At the vdW-DF-cx level, SrSeBr (P21/c) shows a formation enthalpy of -1.8 eV/atom.
At the r2SCAN meta-GGA level, cubic RhBe (No. 221) shows a formation enthalpy of -0.6 eV/atom.
According to PBEsol, harmonic, cubic InGe7 (No. 215) (element: In) has a lowest Γ-point optical phonon frequency (PBEsol, negative if imaginary) of 54 1/cm, a PBEsol maximum zone-center phonon frequency without the nonanalytic term of 244 1/cm, a lowest cell-doubling zone-boundary phonon frequency from PBEsol (imaginary frequencies given as negative) of 44 1/cm, a largest imaginary phonon frequency from PBEsol (shown as negative, 0 if none) of 0 1/cm, a maximum phonon frequency (PBEsol) of 244 1/cm and an average phonon frequency (PBEsol) of 157 1/cm.
According to r2SCAN meta-GGA, cubic LaMg2In (No. 225) has a density ρ of 5.00 g cm⁻³, an E_compound − E_competing phases of 145 meV per atom, a cohesive energy of 2.70 eV/atom and a DOS at the Fermi level of 0.39 per eV per atom.
At the HSE06 hybrid DFT level, TlAlSe2 (I4/mcm) shows a formation enthalpy of -0.9 eV/atom.
At the G0W0@r²SCAN level, tetragonal KSn2F5 (No. 139) (start: r²SCAN) shows a minimum direct gap from r²SCAN-based G₀W₀ of 5.56 eV and an energy difference between the lowest direct and fundamental quasiparticle gaps (G₀W₀, r²SCAN starting point) of 0.00 eV.
According to r2SCAN meta-GGA, triclinic AgReO4 (No. 2) has a cell volume per atom of 18 Å^3/atom. In the lab, AgReO4 (I41/a) shows a volume of 14.18 Å³/atom (297 K, diffraction).
According to r2SCAN meta-GGA, tetragonal ThHf3O8 (No. 111) has a density ρ of 10.21 g cm⁻³, an E_compound − E_competing phases of 100 meV per atom and a cohesive energy of 7.78 eV/atom.
According to a learned potential, harmonic, on a structure that the potential relaxed and DFT didn't, cubic TcAl (No. 221) has a wavenumber of the lowest-lying q = 0 optical phonon computed with an ML potential (negative for an unstable mode) of 332 1/cm, a MLIP highest zone-center phonon frequency without the non-analytical correction of 332 1/cm, a lowest vibrational wavenumber among modes that double the unit cell (machine-learned force field, negative when imaginary) of -100 1/cm, a frequency of the most unstable phonon mode with a machine-learned interatomic potential (negative, or 0 if all modes are stable) of -100 1/cm and a highest phonon wavenumber calculated with a machine-learning force field of 346 1/cm.
At the HSE06 hybrid DFT level, orthorhombic AgBiSe2 (No. 43) shows a calculated direct band gap of 0.89 eV.
At the r²SCAN+D4 level, hexagonal Zr2Se (No. 194) shows a formation enthalpy of -1.0 eV/atom.
At the r²SCAN+rVV10 level, rhombohedral ZnAl2S4 (No. 166) shows a formation enthalpy of -1.1 eV/atom.
At the DFT (PBEsol) level, tetragonal SrPt2Si2 (No. 139) shows a cell volume per atom of 18 Å^3/atom.
According to scattering in proportion to the density of states in r²SCAN with spin-orbit coupling, beta-As2Te3 (R-3m) (temperature: 600) has a Seebeck coefficient α (no doping, 600 K, 1/τ ∝ DOS) of -31 uV/K.
According to HSE06 hybrid DFT, orthorhombic NaSrSb (No. 62) has a calculated direct band gap of 1.75 eV.
At the PBEsol with the coupling to phonons level, tetragonal La2YbTh (No. 123) shows an electronic heat capacity coefficient γel of 25.70 mJ/(mol K²).
At the r²SCAN+rVV10 with independent particles and HSE06's gap level, AgPO3 (P212121) (gap: HSE06, wavelength: 1550, thickness: 500) shows a polarization-dependent absorption edge shift of 0.12 eV, an absorption coefficient at 1550 nm of 0.00 per μm, an electronic contribution to the relative permittivity at the independent-particle level of 3.09 and a reciprocal dispersive power of 51.3.
According to r2SCAN meta-GGA, tetragonal BiPaO4 (No. 141) has a high-frequency dielectric constant of 6.40, a minimum optical vibrational frequency of 74 1/cm and a highest phonon frequency at Γ with the non-analytical term correction of 633 1/cm.
At the r²SCAN+rVV10 level, monoclinic K3BP2 (No. 14) shows a calculated Eg of 2.3 eV.
At the r²SCAN+D4 level, triclinic HgNbO3 (No. 2) shows a calculated direct band gap of 2.88 eV.
According to r²SCAN, for the best-conducting or the mean polarisation, monoclinic Li2CaSi3 (No. 13) has an energy of the lowest-lying plasmon mode for the most conducting or the mean polarization of 14.57 eV.
At the r2SCAN meta-GGA level, monoclinic SnSbSF3 (No. 6) shows a density ρ of 4.19 g cm⁻³, an E_compound − E_competing phases of 93 meV per atom and a cohesive energy of 3.65 eV/atom.
At the G0W0 with spin-orbit coupling level, tetragonal RbBa4Bi3O (No. 140) shows a calculated Eg of 1.5 eV.
According to r2SCAN meta-GGA, orthorhombic Rb3Sn2F7 (No. 42) has a density ρ of 3.86 g cm⁻³, an E_compound − E_competing phases of 66 meV per atom and a cohesive energy of 3.91 eV/atom.
According to r2SCAN meta-GGA, CdSc2S4 (Fd-3m) (temperature: 300, grain: 50) has a lattice thermal conductivity along the most conductive direction at 300 K (BTE, r2SCAN) of 6.76 W m⁻¹ K⁻¹, a worst-direction phonon thermal conductivity kph at 300 K (Boltzmann transport, r2SCAN) of 6.76 W m⁻¹ K⁻¹, a lattice thermal conductivity anisotropy ratio κ_max/κ_min at 300 K (BTE, r2SCAN) of 1.00, a lattice contribution to the thermal conductivity at 300 K (directional average, single isotope per element, r2SCAN + BTE) of 6.81 W m⁻¹ K⁻¹, a ⟨Γ/ω⟩ (phonon BTE, r2SCAN, 300 K) of 1.5 % and a relative coherence contribution to the lattice thermal conductivity at 300 K (BTE, r2SCAN) of 5 %.
According to r2SCAN meta-GGA, NaFeAs (P4/nmm) has a density ρ of 4.51 g cm⁻³, an E_compound − E_competing phases of -63 meV per atom and a cohesive energy of 3.28 eV/atom.
At the r2SCAN meta-GGA level, hexagonal LaB2N3 (No. 193) shows a high-frequency dielectric constant of 5.53, a lowest optical phonon frequency at Γ of -77 1/cm and a highest phonon frequency at Γ with the non-analytical term correction of 1340 1/cm.
At the r²SCAN+D4 level, ICl3 (P-1) shows a density ρ of 3.17 g cm⁻³ and an E_compound − E_competing phases of -76 meV per atom. Experiment gives it a density of 3.11 g/cm³ (298 K).
At the r²SCAN+rVV10 level, monoclinic Ag2ZnCl6 (No. 12) shows a calculated Eg of 0.4 eV.
According to PET-OMat, harmonic, on a structure that the potential relaxed and DFT didn't, orthorhombic CoBeH4 (No. 63) (element: H) has a wavenumber of the lowest-lying q = 0 optical phonon computed with an ML potential (negative for an unstable mode) of -122 1/cm, a MLIP highest zone-center phonon frequency without the non-analytical correction of 1857 1/cm, a lowest vibrational wavenumber among modes that double the unit cell (machine-learned force field, negative when imaginary) of -174 1/cm, a frequency of the most unstable phonon mode with a machine-learned interatomic potential (negative, or 0 if all modes are stable) of -174 1/cm and a highest phonon wavenumber calculated with a machine-learning force field of 1898 1/cm.
At the r²SCAN+rVV10 level, rhombohedral K2Sb (No. 166) shows a total magnetic moment per atom of 0.0 μB/atom.
According to r²SCAN+rVV10, cubic LiH (No. 225) has a formation enthalpy of -0.5 eV/atom. When LiH (Fm-3m) is measured, the formation enthalpy is -90.5 kJ/mol (rock-salt, 298 K).